Computed values

Task: estimate the SevenNet-0 (machine-learned potential) result for Hf2RuPt (Pmmm) (remark: doubtful: it relaxed to a cell whose proportions differ from the given one's by over 8%).
Answer: volume 18 Å³ per atom

Q: What does PET-OMat-S (machine-learned potential) give for trigonal Al6OsReU4 (P-3m1) ([0001] axis strained uniaxially by +1.5%)?
A: The volume is 18 Å³ per atom.

Q: What does HSE06 give for TaW4Cr4 (I4/mmm) (at 12 GPa)?
A: The volume is 14 Å³ per atom.

Task: estimate the PET-OMAD-S+D3(BJ) (machine-learned potential) result for rhombohedral AlClS (R3m) ([11-20] axis strained uniaxially by -0.8%).
Answer: volume 22 Å³ per atom

Task: estimate the r2SCAN result for monoclinic Sc3Se2Si (C2/m) (C2/m configuration).
Answer: volume 21 Å³ per atom

As measured, CuGaO2 (R-3m) has a volume of 11.32 Å³/atom (diffraction).
Q: What does r2SCAN give for 2H-CuGaO2 (P6_3/mmc)?
A: The volume is 11 Å³ per atom.

Q: What does r²SCAN+rVV10 give for Mo2TiSe6 (P-31m)?
A: The volume is 21 Å³ per atom.

Q: What does PET-OMat-S (machine-learned potential) give for Sc2OsPd (P4/mmm)?
A: The volume is 17 Å³ per atom.

Q: What does PBEsol give for monoclinic Ag10AuPt (Cm)?
A: The volume is 16 Å³ per atom.

In experiments on unstrained Np (Pnma), the volume is 19.22 Å³/atom (diffraction).
Task: estimate the CHGNet 0.3.0 (machine-learned potential) result for Np (P4/nmm) (+1% biaxial strain in the (001) plane) (remark: doubtful: it relaxed to a cell whose proportions differ from the given one's by over 8%).
Answer: volume 19 Å³ per atom

Q: What does MACE-MPA-0 (machine-learned potential) give for Zr2HfPdSi4 (Pm)?
A: The volume is 17 Å³ per atom.

Measurements on C22H16N2 (P21/c) at ambient pressure find a volume of 10.29 Å³/atom (120 K, diffraction).
Task: estimate the r²SCAN+D3(BJ) result for monoclinic C22H16N2 (P2_1/c) (pressure: 1 GPa).
Answer: volume 9 Å³ per atom

Experiment gives CeScSi (I4/mmm) a volume of 24.26 Å³/atom (diffraction).
Task: estimate the PBEsol result for tetragonal CeScSi (I4/mmm).
Answer: volume 23 Å³ per atom

Task: estimate the PET-OMat-S (machine-learned potential) result for tetragonal AuRuTi4 (P4/mmm) ([001] axis strained uniaxially by +2.4%).
Answer: volume 16 Å³ per atom

Q: What does AM05 give for tetragonal Ge9Si (I-4)?
A: The volume is 23 Å³ per atom.

Task: estimate the PBEsol result for tetragonal AlCrFe2 (P4/mmm).
Answer: volume 11 Å³ per atom

Q: What does EAM (force field) give for tetragonal AlPd6Ta (P4/mmm) ([001] axis strained uniaxially by -1%)?
A: The volume is 15 Å³ per atom.

Task: estimate the r²SCAN+D3(BJ) result for rhombohedral Bi2CdS4 (R-3m).
Answer: volume 24 Å³ per atom

Q: What does PET-OMat-S (machine-learned potential) give for tetragonal Al4CuNi5 (P4/mmm)?
A: The volume is 12 Å³ per atom.

Task: estimate the r²SCAN+D3(BJ) result for monoclinic BiSbSc2Te6 (Cm).
Answer: volume 32 Å³ per atom

Task: estimate the PBEsol result for Pd6CuAuIn2 (P-1) (-1.6% biaxial strain in the (001) plane).
Answer: volume 15 Å³ per atom

Task: estimate the PET-MAD-S 1.6 (machine-learned potential) result for monoclinic As3S2Te2 (C2/m).
Answer: volume 26 Å³ per atom

Task: estimate the r²SCAN-L result for monoclinic GeSi2Sn (P2/m).
Answer: volume 24 Å³ per atom

Task: estimate the PBEsol result for tetragonal Co4Ti3V (P4/mmm).
Answer: volume 13 Å³ per atom

Q: What does HSE06 give for hexagonal RuY (P6_3/mmc)?
A: The volume is 23 Å³ per atom.

Task: estimate the LDA result for CsCrTe2 (R3m) (at 0.5 GPa).
Answer: volume 29 Å³ per atom

Q: What does r2SCAN give for rhombohedral As7B6Sc (R3)?
A: The volume is 15 Å³ per atom.

Task: estimate the PET-OMAD-S (machine-learned potential) result for tetragonal HfNbSnTi (P4mm) ((001) in-plane biaxial strain of +0.8%).
Answer: volume 19 Å³ per atom

Task: estimate the r²SCAN+SOC result for B2 InLa.
Answer: volume 31 Å³ per atom

Task: estimate the LDA result for monoclinic Li2Se3Sn2 (C2/m).
Answer: volume 22 Å³ per atom

Task: estimate the PET-MAD-S 1.6+D3(BJ) (machine-learned potential) result for WMoAs2Br2 (P3m1) (+2% biaxial strain in the (0001) plane).
Answer: volume 21 Å³ per atom

Q: What does SG4 give for tetragonal BaC6Ta4 (P4/mmm) ([110] axis strained uniaxially by +2%)?
A: The volume is 15 Å³ per atom.